Computed values

ZrTaSi (Pnma) by PBEsol → energy of formation -0.8 eV/atom
3C-silicon carbide, (001)-plane biaxial strain: -3%, cell clamped out of plane by SCAN → energy relative to the unstrained cell 33.78 meV/atom, mean in-plane stress, positive in tension -18.33 GPa
2H-SnS2 (P-3m1) by PET-OMAD-S+D3(BJ) (machine-learned potential) (remark: without LO-TO splitting) → top optical phonon 335 cm-1; vs experimental value: highest zone-centre phonon = 339 cm⁻¹ (single crystal, room-temperature far-infrared reflectivity)
SnGeSi2O8 (Pmmm), +3% biaxial strain in the (001) plane by rigid-ion Morse (force field) → energy relative to the unstrained cell 32.08 meV/atom, mean in-plane stress, positive in tension 17.05 GPa